Computed values

Calculations on CdHgZn2S4 (P3m1) (P3m1 order with 40% unlike pairs) with PBEsol yield a theoretical band gap of 0.69 eV.
With PBE, we obtain for TiNb3Ru4 (Cmmm) (-1% uniaxial strain along [100]) a density of states within about 0.2 eV of the Fermi level of 1.047 states/eV per atom, an energy relative to the unstrained cell of 0.910 meV/atom and a uniaxial stress, positive in tension of -1.772 GPa.
Calculations on Ga6AlInP8 (Pm) with PBE+D3(BJ) yield a hole mass (harmonic mean over directions) of 0.218 m_e.
With PBE, we obtain for SbGaN2 (P3m1) (remark: doubtful: it includes the strain energy of another functional's geometry) a formation energy of 0.32 eV/atom.
With LDA, we obtain for In2SbF (P-6m2) (at 1 GPa) a volume of 22.2 Å³/atom.
With SCAN, we obtain for BaHgAs (P63/mmc) (remark: doubtful: it includes the strain energy of another functional's geometry) a formation energy of -0.80 eV/atom.
With PET-OMat-S (machine-learned potential), we obtain for Ta2Nb2WGe5 (R-3m) a bulk modulus of 144 GPa.
Calculations on InTe (C2/m) (-3% biaxial strain in the (001) plane) with PBEsol+D3(BJ) (remark: doubtful: the gap is so narrow that the bands may be crossed or inverted) yield a theoretical smallest direct gap of 0.277 eV. Experiment gives unstrained InTe (tetragonal TlSe-type, I4/mcm) a band gap of 0.4 eV (77 K, scanning tunnelling spectroscopy).
With PBE, we obtain for InGaSeTe (Fmmm) (+0.75% biaxial strain in the (001) plane) a volume of 29.5 Å³/atom.
Calculations on orthorhombic CaCl2 (Pnnm) (+2.4% biaxial strain in the (010) plane) with PBE yield a volume of 29.4 Å³/atom. Measurements on unstrained CaCl2 (Pnnm) find a volume of 28.09 Å³/atom (diffraction).
Calculations on GaGe2SbTe5 (P3m1) with PBE+rVV10L yield a density of states within about 0.2 eV of the Fermi level of 0.314 states/eV per atom.
Calculations on ordered Zr0.125Ti0.875N (P2/m) with GFN1-xTB (tight binding) yield a volume of 9.2 Å³/atom.